Simulation summary

Experiment gives WTe2 (orthorhombic Td, Pmn21) a = 3.496, b = 6.282, c = 14.073 Å (earlier experimental lattice parameter, on the paper's own axes). Experiment gives unstrained WTe2 (orthorhombic, Pmn21) a density of 9.49 g/cm³.
Task: estimate the r2SCAN+D3(BJ) result for Td-tungsten telluride (+1% uniaxial deformation along [010]).
Answer: lattice constant a 3.494 Å, lattice constant b 6.336 Å, lattice constant c 14.19 Å, density 9.284 g/cm³, mean distance to the nearest neighbour 2.743 Å and shortest distance from W to its first shell of neighbours 2.703 Å